Calculated properties

According to OFR2, orthorhombic barium vanadium trisulfide (Cmc2₁, orthorhombic) has a magnetization M of 0.14 μB per atom.

At the MS2 level, cubic Laves phase Fe₂Zr shows a magnetization M of 1.09 μB per atom. As measured, it has a saturation moment per atom of 1.07 μB (C15, 4.2 K).

According to HSE12, Pt3Ni2 (P-1) (spins ferromagnetic) has a magnetization M of 0.66 μB per atom.

At the PBEsol level, tetragonal Mn-Cu-Al compound MnCu₃Al₂ (P4/mmm, tetragonal) (on the lattice of MnRu3Al2) shows a magnetization M of 0.60 μB per atom.

At the HSE06 level, tetragonal CrCdSi₄O₁₀ (P4/ncc, tetragonal) (on the lattice of MgCrSi4O10) shows a magnetization M of 0.25 μB per atom.

According to MS-PBEl, tetragonal rubidium cobalt selenide RbCo₂Se₂ (I4/mmm, tetragonal) (remark: doubtful: it relaxed to a cell whose proportions differ from the given one's by over 8%) has a magnetization M of 0.94 μB per atom.

At the PBEsol level, cubic iron cobalt nitride FeCo₃N (Pm3̄m, cubic) (+1.2% uniaxial strain along [110]) shows a magnetization M of 1.47 μB per atom.

According to r²SCAN+D3(BJ), cubic C₄H₁₂Br₄FeP (F4̄3m, cubic) (at 2 GPa) has a magnetization M of 0.23 μB per atom.

At the PBEsol level, rhombohedral iron cobalt silicide Fe₂Co₂Si (R3̄m, rhombohedral) (on the lattice of Fe2Co2Al) shows a magnetization M of 1.44 μB per atom.

At the r2SCAN level, orthorhombic Mn₆C₂O (Cmmm, orthorhombic) shows a magnetization M of 2.08 μB per atom.

According to optPBE-vdW, hexagonal Ta-Rh-Fe-Al compound Ta₃RhFe₂Al₃ (P6̄2m, hexagonal) (on the lattice of Hf3RhFe2Al3) has a magnetization M of 0.12 μB per atom.

At the PBEsol+SOC level, ReCoGe (P-62m) shows a magnetization M of 0.14 μB per atom.

According to r²SCAN+SOC, cubic Laves phase uranium dialuminide (+2.4% uniaxial strain along [001]) has a magnetization M of 0.91 μB per atom.

According to LDA, cubic Zr-Ru-Mn-Al compound ZrRuMnAl (F4̄3m, cubic) (+1.6% uniaxial strain along [001], other dimensions held) has a magnetization M of 0.47 μB per atom.

At the r2SCAN level, monoclinic chromium bismuth telluride CrBi₄Te₇ (C2/m, monoclinic) (-1.6% biaxial strain in the (010) plane) shows a magnetization M of 0.33 μB per atom.

At the vdW-DF-C09 level, rhombohedral Ca-Co-Au compound Ca₂Co₃Au (R3̄m, rhombohedral) shows a magnetization M of 0.59 μB per atom.

At the PBEsol level, tetragonal Fe-Pt-Zn compound FePt₆Zn (P4/mmm, tetragonal) shows a magnetization M of 0.50 μB per atom.

At the LDA level, monoclinic titanium chromium sulfide TiCr₂S₆ (C2/m, monoclinic) (-1.5% uniaxial strain along [010]) (remark: doubtful: the run may have ended in a false, metastable or unconverged electronic or spin state) shows a magnetization M of 0.00 μB per atom.

At the PBEsol level, tetragonal Mn-Li-Zn compound MnLi₃Zn₄ (P4/mmm, tetragonal) (on the lattice of MnAg3Zn4) shows a magnetization M of 0.33 μB per atom.

According to HSE06, rhombohedral dichromium tritelluride (R3̄, rhombohedral) has a magnetization M of 1.21 μB per atom. As measured, CrTe1.5 (alloy, P-31c) has a saturation moment per atom of 0.72 μB (5 K, magnetisation isotherm).

At the HSE06+D3 level, C14H8Fe2N6O4S4 (P-1) shows a magnetization M of 0.05 μB per atom.

According to HSE06, Sr2LaFe3O9 (P-3m1) (+1% biaxial strain in the (0001) plane, other dimensions held) has a magnetization M of 0.87 μB per atom.

According to r2SCAN, monoclinic Mo-Rh-Co-Ni compound Mo₄Rh₈Co₃Ni (Cm, monoclinic) has a magnetization M of 0.29 μB per atom.

At the r2SCAN level, rhombohedral SnMnInTlI₆ (R3, rhombohedral) shows a magnetization M of 0.50 μB per atom.